First-principles data

formula; symmetry; system; method; result; lab value
As; R-3m; -; PBE+D3; "density of states within about 0.2 eV of the Fermi level 0.432 states/eV per atom; mean Fermi velocity 15.86 10⁵ m/s"; -
Y₂CN; R3̄m, No. 166; -; r2SCAN; "density of states within about 0.2 eV of the Fermi level 0.652 states/eV per atom; mean Fermi velocity 3.680 10⁵ m/s"; -
CoPd; R3̄m, No. 166; uniaxial strain ∥ [0001]: -1.5%; LDA; "density of states within about 0.2 eV of the Fermi level 1.122 states/eV per atom; mean Fermi velocity 3.496 10⁵ m/s; spin polarisation near the Fermi level -73.90 %; largest spin moment on one atom 1.855 μB"; unstrained CoPd (alloy, Fm-3m): ordered moment = 2 μB (for Co, neutron diffuse scattering)
HfSeN₂S; I4̄m2, No. 119; -; PBE+SOC; density of states within about 0.2 eV of the Fermi level 0.539 states/eV per atom; -
Ta₃W₄Ag; Pm, No. 6; uniaxial strain ∥ [010]: -0.5%; PBEsol; density of states within about 0.2 eV of the Fermi level 0.719 states/eV per atom; -
FePtPdNi; Pmmm, No. 47; -; PBEsol; "density of states within about 0.2 eV of the Fermi level 0.821 states/eV per atom; mean Fermi velocity 3.129 10⁵ m/s; spin polarisation near the Fermi level -54.73 %; largest spin moment on one atom 3.256 μB"; -
TaNbRh₆; P4/mmm, No. 123; -; RPBE; density of states within about 0.2 eV of the Fermi level 0.553 states/eV per atom; -
Ir₂Pd; I4/mmm, No. 139; uniaxial strain ∥ [001]: -1.5%; SCAN; "density of states within about 0.2 eV of the Fermi level 1.056 states/eV per atom; energy relative to the unstrained cell 2.795 meV/atom; uniaxial stress, positive in tension -4.662 GPa"; -
P₅Br₂; R3̄m, No. 166; -; PBE+D3(BJ); density of states within about 0.2 eV of the Fermi level 0.379 states/eV per atom; -
Fe₅Co₂MnNi₂; P4/mmm, No. 123; -; PBE; "density of states within about 0.2 eV of the Fermi level 1.188 states/eV per atom; spin polarisation near the Fermi level -44.53 %; largest spin moment on one atom 2.704 μB"; -
lanthanum hexaboride; Pm3̄m, No. 221; keeping the YB₆ lattice; BLYP; "density of states within about 0.2 eV of the Fermi level 0.137 states/eV per atom; shear modulus (Hill average) 140.6 GPa; Young's modulus (Hill average) 340.5 GPa; elastic constant C11 505.7 GPa; elastic constant C12 41.19 GPa; elastic constant C44 99.29 GPa"; unstrained LaB6 (Pm-3m): Young's modulus = 479 GPa (298 K), C11 = 453.3 GPa (single crystal, 300 K, sound velocity), C12 = 18.2 GPa (single crystal, 300 K, sound velocity), C44 = 90.1 GPa (single crystal, 300 K, sound velocity)
NbMoTe₄; -; 2D sheet; PBE; density of states within about 0.2 eV of the Fermi level 0.352 states/eV per atom; -